DFT results

| Compound | Symmetry | System | Method | Result | experiment |
|---|---|---|---|---|---|
| Ag4 Al1 Mg3 | I4/mmm, No. 139 | - | SG4 | E_form -0.22 eV per atom | - |
| Li1 Mg1 Pd1 Sn1 | P4/nmm, No. 129 | - | PET-OMat-S (machine-learned potential) | atomic volume 17.7 Å³ per atom | Li1 Mg1 Pd1 Sn1 (F-43m): volume 16.54 Å³/atom (diffraction) |
| C6FI2N3O6 | C2 | +2% uniaxial strain along [001] | HSE06+D3 | computed direct band gap 3.250 eV; ΔE vs. the undeformed cell 0.029 meV atom⁻¹; σ (uniaxial, tension positive) 0.123 GPa | - |
| N2 O1 Zr2 | I4/mmm, No. 139 | +2% biaxial strain in the (100) plane | PET-OMat-S (machine-learned potential) | ΔE vs. the undeformed cell 7.138 meV atom⁻¹; mean in-plane stress σ_∥ (positive = tensile) 3.252 GPa | - |